Calculated properties

Compound	Symmetry	Case	Method	Remark	Result	experimental value
CuBC4N4	P-43m	-2.4% biaxial strain in the (001) plane, other dimensions held	r2SCAN+D4	without LO-TO splitting	highest phonon wavenumber at q = 0 (without LO–TO splitting) 2361 cm-1	-
germanium disulphide (GeS$_{2}$)	P4$_{2}$/nmc	-	LDA	-	calculated E$_{g}$ 0.94 eV	GeS2 (amorphous): optical gap 3.07 eV (298 K, Tauc gap)
InGa$_{2}$Al$_{3}$Sb$_{6}$	P3m1	(11-20) in-plane biaxial strain of +2%	WC	-	calculated E$_{g}$ 0.00 eV	-
KLaO$_{2}$	P6$_{3}$/mmc	-	LDA	-	formation enthalpy -2.91 eV/atom	-
W$_{8}$NbMo	P-1	(001) in-plane biaxial strain of -3%	HSE12s+SOC	-	volume 15.4 Å³ per atom	-
BaSr$_{2}$Lu$_{4}$O$_{9}$	R3	-	r²SCAN	-	electron band mass 0.43 m_0	-
Ga$_{4}$AlAs$_{5}$	I-4m2	-	r²SCAN	-	calculated direct band gap 1.217 eV	Al0.2Ga0.8As (alloy, F-43m): band gap 1.7 eV (film, host layers of quantum well solar cell)
TlI	Fm-3m	-	SOGGA	-	ε$_{s}$ 17.4	TlI (Cmcm): static permittivity 20.4
chalcopyrite silver indium ditelluride	-	+2.25% [110] uniaxial strain	HSE	-	volume 34.5 Å³ per atom	unstrained AgInTe2 (I-42d): volume 33.02 Å³/atom (diffraction)
Cd2SnSe3S	Cm	-	HSE	doubtful: it includes the strain energy of another functional's geometry	ΔE$_{mix}$ vs. I-42m Cd$_{2}$SnSe$_{4}$ and I-42m Cd$_{2}$SnS$_{4}$ 1.588 meV per atom	-
Co2IrSi3	P4/mmm	on the lattice of Ru2IrSi3	GGA-PBEsol	-	net magnetic moment μ 0.04 μB/atom	-
Y$_{3}$Zr$_{2}$TiN$_{6}$	C2/m	-	AM05	doubtful: it includes the strain energy of another functional's geometry	ΔE$_{mix}$ vs. R-3m YTiN$_{2}$ and R-3m YZrN$_{2}$ 14.10 meV per atom	-